Calculated properties

DFT-HSE06 predicts that the (11-20) surface of InGa3As2Sb2 (P3m1) (10.7 Å film) has an electron affinity of 3.8 eV.
DFT-r2SCAN gives tetragonal CuBiOTe(100) (P4/nmm) (4.0 Å slab) an electron affinity of 3.6 eV.
PBE+D3(BJ) gives a 2D slab of rhombohedral WSSe (R3m) (3 ML) (remark: doubtful) an electron affinity of 5.1 eV.
HSEsol predicts that trigonal In$_2$AlSb$_2$As(11$\bar{2}$0) (P3m1) (6.6 Å slab) has an electron affinity of 4.6 eV.
DFT-HSE06 predicts that cubic SrF$_2$(311) (13.9 Å slab) (remark: doubtful: the cell's symmetry or starting geometry may have kept it from a lower structure) has an electron affinity of 1.3 eV.
rev-vdW-DF2 gives orthorhombic InAl$_2$P$_3$(100) (Cmc2$_1$) (12.0 Å slab) an electron affinity of 4.0 eV.
PBE+D4 gives rhombohedral GaAlO$_3$(0001) (R$\bar{3}$) (17.9 Å slab) an electron affinity of 3.2 eV.
DFT (LDA) predicts that wurtzite AlP(10$\bar{1}$0) (13.4 Å slab) has an electron affinity of 4.2 eV.
DFT (LDA) predicts that rhombohedral ordered Si$_{0.5}$Ge$_{0.5}$(11$\bar{2}$0) (R$\bar{3}$m) (7.9 Å film with H-terminated surfaces) has an electron affinity of 3.6 eV.
DFT-PBEsol predicts that tetragonal HfO$_2$(101) (11.7 Å slab) has an electron affinity of 2.7 eV. In experiments on HfO2 (phase not stated), the electron affinity is 2.7 eV.
DFT (LDA) predicts that a 2D slab of α-GeS (4 ML) has an electron affinity of 3.9 eV. Experimentally, GeS (Pnma) has an electron affinity of 4.11 eV (photoemission ionisation energy minus band gap).
optB88-vdW predicts that the (11-20) surface of ilmenite NaSbO3 (R-3) (8.0 Å film) has an electron affinity of 5.2 eV.
DFT-PBEsol predicts that trigonal GaAlNAs(11$\bar{2}$0) (P3m1) (5.3 Å slab) has an electron affinity of 4.6 eV.
rev-vdW-DF2 gives cubic ordered Sn$_{0.5}$Ge$_{0.5}$(110) (F$\bar{4}$3m) (4.4 Å film with H-terminated surfaces) an electron affinity of 3.8 eV.
DFT-HSE06 predicts that the (110) surface of zinc-blende BP (F-43m) (11.2 Å film) has an electron affinity of 5.0 eV.
DFT-r2SCAN gives orthorhombic HfSiO$_4$(100) (Pmn2$_1$) (8.9 Å slab) an electron affinity of 2.2 eV.
DFT (LDA) gives the (0001) surface of hexagonal Na3Sb (P63/mmc) (18.9 Å film) an electron affinity of 2.6 eV. Measurements on Na3Sb (hexagonal, P63/mmc) find an electron affinity of 2.5 eV (n-type photocathode).
PBE+D2 predicts that a 2D slab of CdCl2-type NiCl$_2$ (2 ML) has an electron affinity of 5.5 eV.
HSE06@PBE gives monoclinic ordered Zr$_{0.5}$Hf$_{0.5}$O$_2$(010) (P2$_1$/m) (6.9 Å slab) an electron affinity of 1.8 eV.
DFT (LDA) gives a 2D slab of InTe an electron affinity of 4.4 eV.
HSE06@PBE predicts that a 2D slab of orthorhombic Hg$_2$GeO$_4$ (Fddd) (2 ML) has an electron affinity of 4.3 eV.
DFT-r2SCAN gives rhombohedral CdHgZn$_3$S$_5$(11$\bar{2}$0) (R3m) (3.9 Å slab) an electron affinity of 3.7 eV.
r2SCAN+rVV10 predicts that a 2D slab of orthorhombic SnO (Pmn2$_1$) (3 ML) has an electron affinity of 3.3 eV. In the lab, SnO (P4/nmm) shows an electron affinity of 3.8 eV (printed film about 4 nm thick, UPS).
HSE06@PBE predicts that the neutral sulfur vacancy (V$_{\mathrm{S}}$) in a sheet of SnSSe (supercell of 36 atoms) (remark: doubtful) has an electron affinity of 5.1 eV.
WC predicts that the (11-20) surface of GaInAsSb (R3m) (8.8 Å film) has an electron affinity of 3.9 eV.
DFT-r2SCAN gives the (10-10) surface of wurtzite MgS (P63mc) (7.0 Å film) an electron affinity of 2.7 eV.
DFT (LDA) gives a 2D slab of hexagonal MoSSe (P6$_3$mc) (2 ML) (remark: doubtful) an electron affinity of 3.6 eV.
DFT-PBEsol predicts that monoclinic ordered Hf$_{0.5}$Ti$_{0.5}$O$_2$(100) (C2/m) (10.1 Å slab) has an electron affinity of 3.7 eV.
DFT (LDA) gives the (001) surface of reidite (ZrSiO4) (I41/a) (8.0 Å film) an electron affinity of 3.7 eV.
DFT-r2SCAN predicts that the (111) surface of vacancy-ordered double perovskite Cs2TeCl6 (Fm-3m) (12.5 Å film) has an electron affinity of 3.3 eV.
DFT-PBE gives a sheet of Mo4TeSeS6 (remark: doubtful) an electron affinity of 3.9 eV.
r2SCAN+D4 predicts that monoclinic NaOH(010) (8.4 Å slab) has an electron affinity of 1.2 eV.